| Crystal | Symmetry | Case | Theory | Result | lab value |
|---|---|---|---|---|---|
| RhGdTe | F-43m, cubic | - | r2SCAN meta-GGA | formation energy -1.21 eV per atom | - |
| PdAuSn2 | P-3m1 | (10-10) surface | RPBE | surface energy 0.54 J/m² | - |
| SnZnCuAgTe4 | I-4, tetragonal | - | the study of doping limits (r2SCAN+rVV10, against HSE06's band edges) | p-type doping limit above the valence-band top -0.07 eV; n-type doping limit below the conduction-band bottom 0.27 eV | - |
| Hf5N4 | I4/m | (001) surface, slab: large | RPBE | adsorption energy of H by RPBE -0.39 eV | - |
| lead aluminate (PbAl2O4) | Ama2, orthorhombic | - | HSE06 hybrid DFT | calculated least direct gap 5.27 eV | - |
| α-niobium dioxide | I41/a, tetragonal | - | r2SCAN+rVV10 | volume 11.7 Å³ per atom | volume 11.59 Å³/atom (diffraction) |
| Th6MnTl2 | P-62m | - | r2SCAN meta-GGA | energy of the cheapest swap of two unlike atoms 0.75 eV | - |
| Li2PO2N | Cmc21, orthorhombic | - | r2SCAN+rVV10 | density 2.67 g/cm³; energy above competing phases -6 meV/atom; cohesive energy 4.97 eV/atom | - |
| In4PdLa | Cmcm, orthorhombic | - | r2SCAN+rVV10 | formation energy -0.64 eV per atom | - |
| Y8Si6BPO28 | Cm, monoclinic | no spin | r2SCAN0 | volume 12.6 Å³ per atom | - |
| NbTi8AlCa10Si10O50 | P-1, triclinic | - | r2SCAN+U | bulk modulus 135 GPa | - |
| GaZnBa2 | P21/m, monoclinic | interstitial Br atom (Br_i) | r2SCAN meta-GGA | binding energy of one added Br atom 2.13 eV; volume that one added Br atom takes up 34.2 Å³; change of the cell's net moment with one Br atom added -1.64 μB | - |
| SnY5Se5 | C2/m, monoclinic | - | r2SCAN meta-GGA | net magnetic moment 0.00 μB per atom | - |
| Mn6GeSi | P4/mmm | - | r2SCAN meta-GGA | elongation of the equilibrium shape 1; flatness of the equilibrium shape 1.04; mean surface energy of the equilibrium shape 1.678 J/m²; formation energy of a 5 nm particle -0.050 eV per atom; sphericity of the equilibrium shape 0.92 | - |
| Pb2Cu2Ca3P4 | P-3m1, trigonal | - | vdW-DF3-opt2 | calculated band gap 0.00 eV | - |
| Nb7Li24PO32 | R3m, rhombohedral | - | HSE06 hybrid DFT | calculated band gap 5.42 eV | - |